Compound  Space group  System  Theory  Remark  Result  measured
Hf₀.₅Zr₀.₅O₂:(La,F) in the polar Pca2₁ phase, 12.5% cation-site La and 6.25% anion-site F  -  zero external stress, random alloy modelled by one Hf₁₄Zr₁₄La₄O₆₀F₄ SQS  HSE  not checked against measurements  lattice constant a 5.343 Å; lattice constant b 5.129 Å; lattice constant c 5.176 Å  -
layered hexagonal (held flat) Al0.75Sc0.25N with Si on 2.08% of the cation sites and C on 2.08% of the anion sites  -  stress-free, one quasi-random Al35Sc12SiCN47 cell  r²SCAN  not checked against measurements  lattice constant a 3.392 Å; lattice constant c 4.272 Å  -
polar orthorhombic (Pca21) ZrO2 with Al on 3.12% of the cation sites and H on 1.56% of the anion sites  -  stress-free, one quasi-random Zr31AlO63H cell  GGA-PBEsol  not checked against measurements  lattice constant a 5.254 Å; lattice constant b 5.038 Å; lattice constant c 5.053 Å  -
zinc blende AlN with B on 16.7% of the cation sites and Gd on 16.7% of the cation sites  -  stress-free, one quasi-random Al32B8Gd8N48 cell  r²SCAN+rVV10  not checked against measurements  lattice constant a 4.432 Å  -
perovskite BaZrO3 with 1 Zn for Zr and 2 Nb for Zr in 8 formula units  -  lowest arrangement found, stress-free, space group P4/m, pseudocubic axes a ≤ b ≤ c  GGA-PBEsol  not checked against measurements  lattice constant a 4.133 Å; lattice constant b 4.147 Å; lattice constant c 4.147 Å; volume per formula unit 71.06 Å³; mean bond angle at the anions that join octahedra 175.2 degrees  -
polar Pca2₁ HfO₂ containing Lu on 6.25% of cation sites together with compensating O-site vacancies on 1.56% of O sites  -  (001) film, biaxial strain ε = -2%, one quasi-random cation arrangement in a Hf₃₀Lu₂O₆₃ cell  r²SCAN+rVV10  not checked against measurements  lattice constant a 5.134 Å; lattice constant b 4.929 Å; lattice constant c 5.136 Å  -
perovskite-phase SrHfO₃ with 2 gadolinium substituted for strontium and 1 strontium vacancy for every 8 formula units  -  lowest-energy configuration found, zero stress, space group Pm, pseudocubic axes with a ≤ b ≤ c  r²SCAN+rVV10  not checked against measurements  lattice constant a 4.021 Å; lattice constant b 4.044 Å; lattice constant c 4.054 Å; volume per formula unit 65.91 Å³; mean bond angle at the anions that join octahedra 153.2 degrees; largest deviation of a cell angle from 90° 0.9 degrees  -
layered hexagonal (held flat) GaN with Be on 8.33% of the cation sites and Sn on 8.33% of the cation sites  -  stress-free, one quasi-random Ga40Be4Sn4N48 cell  LDA  not checked against measurements  lattice constant a 3.263 Å; lattice constant c 4.761 Å  -
a (101) superlattice of rutile TiO2 and SiO2  -  3 and 1 cation planes in turn, stress-free, space group P21/c, the ideal rutile cell's axes  LDA  not checked against measurements  lattice constant a 4.441 Å; lattice constant b 4.447 Å; lattice constant c 2.878 Å; volume per formula unit 28.42 Å³; largest deviation of a cell angle from 90° 0.5 degrees  -
zinc blende AlN with In on 16.7% of the cation sites and La on 16.7% of the cation sites  -  stress-free, one quasi-random Al32In8La8N48 cell  r²SCAN  not checked against measurements  lattice constant a 4.663 Å  -
NaCl-type GaN with 4.17% Li and 8.33% Ti substitution on the cation sublattice  -  zero external stress, random alloy modelled by one Ga₄₂Ti₄Li₂N₄₈ SQS  LDA  not checked against measurements  lattice constant a 4.188 Å  -
wurtzite GaN alloyed with Ca and Ge at 4.17% and 4.17% of the cation sites, respectively  -  zero external stress, random alloy modelled by one Ga₄₄Ca₂Ge₂N₄₈ SQS  r²SCAN  not checked against measurements  lattice constant a 3.205 Å; lattice constant c 5.210 Å  -
Ce-doped layered hexagonal Zn₀.₆₇Mg₀.₃₃O with charge-compensating cation vacancies (Ce on 4.17%, vacancies on 4.17% of cation sites), layers held flat  -  zero external stress, random alloy modelled by one Zn₂₈Mg₁₆Ce₂O₄₈ SQS  LDA  not checked against measurements  lattice constant a 3.427 Å; lattice constant c 4.351 Å  -
rock salt Al0.75Sc0.25N with Ca on 8.33% of the cation sites and Zr on 8.33% of the cation sites  -  stress-free, one quasi-random Al28Sc12Zr4Ca4N48 cell  LDA  not checked against measurements  lattice constant a 4.263 Å  -
AlN with dual cation substitution by Zn (16.7%) and Hf (16.7%) in the layered-hexagonal (h-BN-type) phase, layers held planar  -  εxx = εyy = -1% referred to the wurtzite phase's (0001) plane, one SQS realization, Al₃₂Zn₈Hf₈N₄₈  GGA-PBEsol  not checked against measurements  lattice constant a 3.187 Å; lattice constant c 4.668 Å  -
HfO₂:(Y,H) in the polar Pca2₁ phase, 6.25% cation-site Y and 3.12% anion-site H  -  zero external stress, random alloy modelled by one Hf₃₀Y₂O₆₂H₂ SQS  r²SCAN  not checked against measurements  lattice constant a 5.256 Å; lattice constant b 5.044 Å; lattice constant c 5.080 Å  -
polar Pca2₁ ZrO₂ containing Gd on 12.5% of cation sites together with compensating O-site vacancies on 3.12% of O sites  -  (001) film, biaxial strain ε = +2%, one quasi-random cation arrangement in a Zr₂₈Gd₄O₆₂ cell  r²SCAN+rVV10  not checked against measurements; a more distorted form of the stress-free polar phase is lower  lattice constant a 5.399 Å; lattice constant b 5.212 Å; lattice constant c 5.101 Å  -
layered hexagonal (held flat) AlN with Ca on 16.7% of the cation sites and Hf on 16.7% of the cation sites  -  clamped to the wurtzite phase's (0001) plane at +2% biaxial strain, one quasi-random Al32Ca8Hf8N48 cell  r²SCAN  not checked against measurements  lattice constant a 3.369 Å; lattice constant c 4.556 Å  -
wurtzite GaN alloyed with Ca and Zr at 16.7% and 16.7% of the cation sites, respectively  -  (0001) film, biaxial strain ε = 0%, one quasi-random cation arrangement in a Ga₃₂Ca₈Zr₈N₄₈ cell  r²SCAN  not checked against measurements  lattice constant a 3.363 Å; lattice constant c 5.307 Å  -
polar Pca2₁ HfO₂ with cation-site fractions of 6.25% Ba and 6.25% W  -  zero external stress, random alloy modelled by one Hf₂₈Ba₂W₂O₆₄ SQS  r²SCAN+rVV10  not checked against measurements  lattice constant a 5.266 Å; lattice constant b 5.078 Å; lattice constant c 5.100 Å  -
SrTiO₃ in the perovskite structure with 6 Ba and 6 Zr substituting for Sr and Ti, respectively, per 8 f.u.  -  a single stress-free quasirandom cell with Cm symmetry, pseudocubic lattice constants a ≤ b ≤ c  GGA-PBEsol  not checked against measurements  lattice constant a 4.106 Å; lattice constant b 4.106 Å; lattice constant c 4.129 Å; volume per formula unit 69.62 Å³; mean bond angle at the anions that join octahedra 168.1 degrees; largest deviation of a cell angle from 90° 0.1 degrees  -
VN  Fm-3m  -  GGA-PBEsol  in r2SCAN the structure is unstable, or nearly so, even before it's strained  lattice constant a 4.073 Å  a = 4.124 Å (diffraction)
rock salt GaN with Li on 8.33% of the cation sites and Ti on 16.7% of the cation sites  -  stress-free, one quasi-random Ga36Ti8Li4N48 cell  r²SCAN  not checked against measurements  lattice constant a 4.232 Å  -
Sr₄Ti₃O₁₀ in the Ruddlesden-Popper structure with 2 substitutional Ba on the Sr sublattice per 2-formula-unit cell  -  lowest-energy arrangement found, stress-free, space group I4mm, axes of the ideal Ruddlesden-Popper cell with a ≤ b  LDA  not checked against measurements  lattice constant a 3.880 Å; lattice constant b 3.880 Å; lattice constant c 27.894 Å; volume per formula unit 209.94 Å³; mean bond angle at the anions that join octahedra 178.8 degrees  -